Simulation summary

## Cr2SiO4 [Fddd], +3% uniaxial strain along [001]
PBE+U results
highest spin moment of any atom: 3.644 μ_B

## Ga2AlAs3 [#9]
PBEsol results
ρ_calc: 4.706 g/cm^3
mean NN distance: 2.461 Å
unit cell dimension a: 6.967 Å
lattice constant b: 12.07 Å
lattice parameter c: 6.967 Å
lattice angle β of the conventional cell: 109.5 deg

## ordered Cd0.5Zn0.5Te [#156], uniaxial strain ∥ [11-20]: +0.75%
PBEsol results
remark: without LO-TO splitting
highest Γ-point phonon frequency: 175 1/cm

## BaPbPI [#25]
GLLB-SC results
remark: doubtful
hole effective mass (harmonic mean over directions): 1.185 m_0

## Mg2C2O3S3 [C2]
PBE results
shear sound speed (polycrystalline): 2.139 km/s
Debye temperature (elastic): 271.7 K

## TaMoCN [#8]
LDA results
theoretical energy band gap: 0.00 eV

## Mo4Se3Te5 [Pm], +2% biaxial strain in the (001) plane, other dimensions held
PBE+D3(BJ) results
density of electronic states g(E) within roughly 0.4 eV on either side of the Fermi level: 0.364 states/eV per atom
elastic strain energy: 10.24 meV atom⁻¹
average in-plane stress (tensile positive): 3.555 GPa

## Ta2W3 [#69], uniaxial strain ∥ [100]: -2%
PBEsol results
first-shell Ta bond distance (max.): 3.322 Å
avg. transverse strain ε_T: 0.617 %

## HfZr2N3 [#12], under +6.75% shear between [100] and [010]
PET-OMat-S (machine-learned potential) results
elastic strain energy: 22.95 meV atom⁻¹
σ_shear: 9.322 GPa

## Ba2ZnSb2 [Ibam], -1% biaxial strain in the (001) plane
PET-MAD-S 1.6 (machine-learned potential) results
average volume per atom: 35.3 Å3/atom
experiment: unstrained Ba2ZnSb2 (Ibam): volume 35.37 Å³/atom (200 K, diffraction)

## ScBN2 [#156]
LDA results
theoretical energy band gap: 1.39 eV

## NbWAl6 [#123]
PBEsol results
bulk modulus B_0: 143 GPa